Calculations on a (10-10)-oriented slab of Al1 As1 (about 14 Å thick, with Sb for the outermost As) with PBE+D3(BJ) yield an electron affinity of 3.74 eV.
With PBE+D3, we obtain for the ordered In0.8Al0.2P(100) surface [#44] (4.1 Å film) an electron affinity of 3.50 eV.
Calculations on the (100) surface of InGaTe5 [I-4] (11.9 Å film) with DFT (PBE) yield an electron affinity of 3.85 eV.
With DFT-LDA, we obtain for the (110) surface of zinc-blende ZnS [F-43m] (11.6 Å film) an electron affinity of 4.03 eV. As measured, it has an electron affinity of 3.8 eV ((110) face, photoemission ionisation energy minus band gap).
With DFT (PBE), we obtain for the ordered Hf0.5Ti0.5O2(001) surface [#13] (10.2 Å film) an electron affinity of 3.80 eV.
Calculations on the (110) surface of AlSb [F-43m] (17.4 Å film) with HSE06@PBE yield an electron affinity of 3.96 eV. In the lab, the (110) surface of AlSb (F-43m) shows an electron affinity of 3.65 eV (single crystal, (110) face, photoelectric threshold minus gap).
Calculations on an ultrathin sheet of Br2 I2 In1 Li1 [#10] (1 layer) with PBE+D3(BJ) yield an electron affinity of 4.96 eV.
With DFT (PBEsol), we obtain for the ordered Ge0.75Sn0.25(11-20) surface [#156] (6.2 Å film, hydrogen-capped) an electron affinity of 3.23 eV.
Calculations on an ultrathin sheet of rhombohedral WS2 (2 layers) with SCAN (remark: doubtful) yield an electron affinity of 4.06 eV.
Calculations on the alpha-GeTe(11-20) surface (4.2 Å film) with HSE06@PBE yield an electron affinity of 3.87 eV. When GeTe (R3m) is measured, the electron affinity is 4.2 eV (2e+20 carriers per cm³, from Al-Al2O3-GeTe junction, tunnelling).
With PBE0@PBE, we obtain for an ultrathin sheet of Mo1 Se1 Te1 [#164] (3 layers) (remark: doubtful) an electron affinity of 3.82 eV.
With DFT (PBEsol), we obtain for the anti-Ruddlesden–Popper Ca4Bi2O(100) surface (9.4 Å film) an electron affinity of 2.82 eV.
Calculations on a (001)-oriented slab of Pb1 S1 (about 12 Å thick) with r²SCAN+rVV10 yield an electron affinity of 2.94 eV.
With DFT-LDA, we obtain for a sheet of rhombohedral CrCl3 [R-3] (1 layer) an electron affinity of 5.10 eV.
Calculations on the (001) surface of SiGe [C2/c] (8.3 Å film, hydrogen-capped) with DFT (PBE) yield an electron affinity of 3.52 eV.
Calculations on an ultrathin sheet of Br2 Ni1 [#166] (2 layers) with HSE03 yield an electron affinity of 4.22 eV.
With DFT (PBEsol), we obtain for the (010) surface of Ga3Al2As2Sb3 [Cm] (8.4 Å film) an electron affinity of 4.12 eV.
With HSE06 hybrid DFT, we obtain for the Hg3 Se1 Te2(11-20) surface [#156] (4.5 Å film) an electron affinity of 3.61 eV.
With PBE+D3(BJ), we obtain for the (010) surface of InTe [C2/m] (6.7 Å film) an electron affinity of 4.60 eV.
Calculations on an ultrathin sheet of ordered In0.5Ga0.5Se [#160] (2 layers) with PBE+D3(BJ) (remark: doubtful) yield an electron affinity of 4.36 eV.
Calculations on an ultrathin sheet of beta-ZrNCl (1 layer) with r2SCAN meta-GGA yield an electron affinity of 4.71 eV.
With PBE+D3(BJ), we obtain for the (110) facet of orthorhombic tridymite (SiO2) [#20] (4.4 Å film) an electron affinity of 3.06 eV. In experiments on SiO2 (amorphous), the electron affinity is 0.9 eV (298 K).
With PBE0@PBE, we obtain for the (010) surface of PbCd4S5 [C2/m] (3.9 Å film) an electron affinity of 3.11 eV.
With DFT (PBE), we obtain for the cubic double perovskite Ba2YNbO6(110) surface (9.0 Å film) an electron affinity of 2.96 eV.